{"formula": "lithium niobate-type zinc metagermanate", "case": "3 GPa", "xc": "HSE06", "calculated smallest direct gap [eV]": 3.862, "hole mass (harmonic mean over directions) [m_e]": 2.748}
{"formula": "CuAl6", "sg": "C2/m", "case": "at 10 GPa", "xc": "HSE06", "density of states within about 0.2 eV of the Fermi level [states/eV per atom]": 0.251}
{"formula": "BaSr2RuSb2O6", "sg": "P3m1", "case": "+3% biaxial strain in the (0001) plane, other dimensions held", "xc": "PBEsol", "density of states within about 0.4 eV of the Fermi level [states/eV per atom]": 0.406, "energy relative to the unstrained cell [meV/atom]": 18.20, "mean in-plane stress, positive in tension [GPa]": 5.938}
{"formula": "K₂TeCl₄I₂", "sg": "I4/mmm, tetragonal", "xc": "r2SCAN", "energy of formation [eV per atom]": -1.26}
{"formula": "strontium zinc oxide", "sg": "Cmcm, orthorhombic", "xc": "RS-DDH", "calculated band gap [eV]": 4.55, "experiment": "SrZnO2 (Pnma): band gap 3.95 eV (nanostructure, optical absorption edge)"}
{"formula": "MoTa₃N₂", "sg": "P3m1, trigonal", "case": "-3% biaxial strain parallel to (0001)", "xc": "HSE06", "volume [Å³ per atom]": 12.7}
{"formula": "InY₄Te₂S", "sg": "I4/mmm, tetragonal", "xc": "PBEsol", "density [g/cm³]": 5.947, "mean distance to the nearest neighbour [Å]": 2.902, "lattice constant a [Å]": 5.978, "lattice constant c [Å]": 11.84, "mean distance from the Y site to its 6 nearest neighbours [Å]": 2.981}
{"formula": "Cd₂Sn₂S₃Se", "sg": "Pmm2, orthorhombic", "case": "with the lattice vectors of Pb₂Cd₂S₃Se", "xc": "PBEsol", "median energy of the optical transitions [eV]": 3.788}
{"formula": "Au₄HfScSi₂", "sg": "Amm2, orthorhombic", "case": "-2.4% biaxial strain parallel to (001)", "xc": "r2SCAN", "longest distance from Si to its first shell of neighbours [Å]": 2.994, "strain normal to the (001) plane [%]": 2.616}
{"formula": "Ti3Ru2Fe", "sg": "P4/mmm", "xc": "r2SCAN", "energy of formation [eV per atom]": -0.63}
{"formula": "AlCd₂AgTe₄", "sg": "I-42m, tetragonal", "xc": "PBEsol", "energy of formation [eV per atom]": -0.34}
{"formula": "SiO2", "sg": "P21/c", "xc": "SG4", "mean electron mass [electron masses]": 0.51, "experiment": "SiO2 (amorphous): electron mass 0.5 m_e (film, tunnelling effective mass, thermally grown thin oxide, Fowler-Nordheim tunnelling)"}
{"formula": "InC₄O₂F₂", "sg": "P-1, triclinic", "xc": "SOGGA", "remark": "doubtful: it includes the strain energy of another functional's geometry", "energy of formation [eV per atom]": -0.77}
{"formula": "BaTa7O9", "sg": "P4/mmm", "xc": "LDA", "density of states within about 0.4 eV of the Fermi level [states/eV per atom]": 0.228}
{"formula": "Hg₂Pb₂SeTe₃", "sg": "R-3m, rhombohedral", "xc": "PBEsol", "density of states within about 0.2 eV of the Fermi level [states/eV per atom]": 0.241}
{"formula": "LuZrInAl", "sg": "P4mm", "xc": "PET-OMAD-S (machine-learned potential)", "volume [Å³ per atom]": 21.2}
{"formula": "PbGeAs₂", "sg": "I-42d, tetragonal", "xc": "PBEsol", "density [g/cm³]": 7.054, "mean distance to the nearest neighbour [Å]": 2.572, "lattice constant a [Å]": 7.041, "lattice constant c [Å]": 8.161, "mean distance from the Pb site to its 4 nearest neighbours [Å]": 2.983}
{"formula": "Al₇NiPt₂Ru₄", "sg": "C2/m, monoclinic", "xc": "PBEsol", "bulk modulus [GPa]": 213}
{"formula": "Co₂ZrSb", "sg": "P6₃/mmc, hexagonal", "xc": "PET-OMat-S (machine-learned potential)", "bulk modulus [GPa]": 158}
{"formula": "GaTa₂C", "sg": "R-3m, rhombohedral", "xc": "PBEsol", "density of states within about 0.2 eV of the Fermi level [states/eV per atom]": 0.444, "mean Fermi velocity [10⁵ m/s]": 5.148, "shear modulus (Hill average) [GPa]": 72.18, "Young's modulus (Hill average) [GPa]": 193.1, "elastic constant C11 [GPa]": 345.6, "elastic constant C12 [GPa]": 119.9}
{"formula": "SnFe₃", "sg": "P6₃/mmc, hexagonal", "case": "+0.5% biaxial strain parallel to (10-10)", "xc": "HSEsol", "remark": "doubtful", "energy relative to the unstrained cell [meV/atom]": 0.505, "mean in-plane stress, positive in tension [GPa]": 1.122}
{"formula": "cadmium metastannate", "sg": "R-3, rhombohedral", "case": "10 GPa", "xc": "HSE06", "calculated smallest direct gap [eV]": 3.201, "experiment": "CdSnO3 (ilmenite, R-3) at ambient pressure: band gap 3.07 eV"}
{"formula": "Ni5CuSb2", "sg": "R3m", "case": "R3m order with 75% unlike pairs", "xc": "r2SCAN", "density of states within about 0.4 eV of the Fermi level [states/eV per atom]": 0.647, "energy relative to the R-3m order with 100% unlike pairs [meV/atom]": 64.23}
{"formula": "CaSbO₃", "sg": "R-3, rhombohedral", "case": "with the lattice vectors of CaBiO₃", "xc": "HLE17", "onset of strong absorption (10 per μm) [eV]": 2.184, "reflectance at 589 nm [%]": 24.66, "refractive index at 589 nm": 2.945, "extinction coefficient at 589 nm": 0.273, "refractive index at 193 nm": 1.723, "extinction coefficient at 193 nm": 1.243}